Simulation summary

- InGaP2 (space group Pmc21), (110) surface, 10.3 Å film: HSE06 calculated band gap 2.08 eV; vs expt.: bulk Ga0.5In0.5P (alloy, F-43m): band gap = 1.9 eV (298 K, direct, random alloy (disordered Ga/In))
- IGZO (space group R3m), Nb incorporated on the In sublattice (Nb$_\text{In}$), 1 in 4: optPBE-vdW substitutional energy -0.99 eV
- Pb$_{3}$SnSe$_{2}$Te$_{2}$ (space group P4mm), Sb incorporated on the Sn sublattice (Sb$_\text{Sn}$), 1 in 4: r2SCAN (remark: doubtful: it includes the strain energy of another functional's geometry) substitutional energy 0.98 eV
- K$_{2}$LiAlP$_{2}$ (space group Ibam): HSEsol calculated band gap 2.63 eV
- triclinic AgGaS5Zn3 (space group No. 1), B-for-Zn substitution (site 1 of 6), site fraction 1/12: HSE06 calculated max. energy gap near E$_{F}$ 1.722 eV, calculated E$_{gap}$ (HOMO-LUMO) 0.631 eV, cell spin magnetic moment 1 μB, largest atomic spin magnetic moment 0.241 μB
- NiAuSn$_{2}$ (100) surface (space group Pmmn), 7.7 Å film: HSE06 E$_{vac}$ − E$_{F}$ 4.42 eV
- Nb7Mo5 (space group Cmmm), W substituting for Mo (next to 4 Mo and 4 Nb), 1 in 10: r2SCAN length of lattice vector a 6.484 Å, b 19.43 Å, lattice parameter c 3.222 Å, average nearest-neighbor distance at the 8-coordinate dopant site 2.771 Å, volume change per atom 0.060 %
- AgSbTe2 (space group C2/m), (010) surface, 6.5 Å film: HSE06 calculated band gap 0.00 eV; vs expt.: bulk AgSbTe2 (alloy, Fm-3m): band gap = 0.3 eV (optical reflectance)
- SrIr$_{5}$Zn$_{7}$ (space group C2), neutral Ir-on-Zn antisite (Ir$_\text{Zn}$) (next to 4 Ir and 6 Zn), 26-atom cell: r2SCAN density of states within about 0.4 eV of the Fermi energy 0.680 states/eV per atom
- Sr2MgZnBi4 (space group I-4m2), (100) surface, 6.8 Å film: HSE06 calculated band gap 0.00 eV
- Ni3Sn-type Ni$_{3}$In: HSE06 density of states within about 0.4 eV of the Fermi energy 0.328 states/eV per atom, spin polarisation in the vicinity of the Fermi level -27.78 %, largest atomic spin magnetic moment 0.738 μB
- Ti3Ir (space group Fm-3m), (110) surface, 4.4 Å film: rev-vdW-DF2 (remark: doubtful: it includes the strain energy of another functional's geometry) E$_{surf}$ 2.18 J/m²